DFT results

[Boltzmann equation in r2SCAN+rVV10, with As's mass set to 31] MgSnAsP (#24), temperature: 300, mass of: As, mass: 31.0: directionally averaged κL at 300 K from the r2SCAN phonon BTE with one element's mass altered = 15.76 W/(m K), lattice thermal conductivity along the most conductive direction at 300 K (BTE, r2SCAN, atomic mass of one element changed) = 16.94 W/(m K), minimum over directions of the lattice thermal conductivity κl at 300 K from r2SCAN Boltzmann transport with mass substitution on one element = 14.78 W/(m K), lattice thermal conductivity anisotropy κ_max/κ_min at 300 K with one element's mass changed (BTE, r2SCAN) = 1.15, orientationally averaged lattice thermal conductivity κl at 300 K with monoisotopic elements and mass substitution on one species (Peierls–Boltzmann equation, r2SCAN) = 16.52 W/(m K), mean fractional linewidth ⟨Γ/ω⟩ at T = 300 K from the phonon BTE (r2SCAN, one element assigned a different mass) = 0.85 %
[r2SCAN+rVV10] NaBa2O (Cmme): minimum plasma energy over polarizations = 2.11 eV, principal plasma energy ratio ħω_p,mid/ħω_p,max = 0.90, solar-weighted absorptance of a planar surface = 46 %, visible light transmittance of a film 200 nm thick = 0.00 %, plasmonic quality factor −ε1/ε2 at 555 nm = 0.82, spectral reflectance at 555 nm = 45 %
[DFT (r2SCAN)] Ti5CN4 (R-3m): magnetization M = 0.00 Bohr magnetons per atom
[r2SCAN+rVV10] hafnium titanium nitride HfTi₂N₂ (#71): ΔEf = -1.74 eV per atom
[DFT-PBEsol] CoRu3 (P-6m2): average transport spin polarization P (phonon scattering only) = -2 %, largest phonon-limited transport spin polarisation along any direction = 16 %, magnitude of the average transport spin polarization (electron–phonon scattering only) = 2 %, electron-phonon resistivity at 300 K along the direction of highest conductivity = 9.41 μΩ-cm
[Boltzmann equation in PET-OMat, on a structure that the potential relaxed and DFT didn't] spinel Ni₂GeO₄, temperature: 300 (remark: without scattering by spins): direction-averaged lattice thermal conductivity at 300 K from the phonon BTE with a machine-learning interatomic potential = 28.94 W/(m K), κph at 300 K along the most thermally conductive direction, from the BTE using a machine learning potential (MLP) = 28.94 W/(m K), lattice thermal conductivity along the least conductive direction at 300 K (BTE, machine-learned potential) = 28.94 W/(m K), anisotropy factor κ_lat(max)/κ_lat(min) at T = 300 K from the BTE with MLIP force constants = 1.00, κL,avg (300 K, isotopically pure, BTE, MLIP) = 29.85 W/(m K), lattice thermal conductivity κa at 300 K (Boltzmann transport, ML potential) = 28.94 W/(m K)
[r2SCANh] ordered In₀.₂₅Ga₀.₇₅N (#8): computed bandgap energy = 2.11 eV [experimental value: In0.25Ga0.75N (alloy, P63mc): band gap 2.55 eV (film, 105 nm, 295 K, optical transmission)]
[DFT (r2SCAN)] CrB-type ScGa (remark: the magnetic order is undecided): max. atomic moment = 0.10 μB, magnetization = 0.06 T, magnitude of the spin polarisation of the Fermi-level density of states = 24 %, ferromagnetic stabilization energy relative to the lowest competing magnetic order = 2 meV per magnetic atom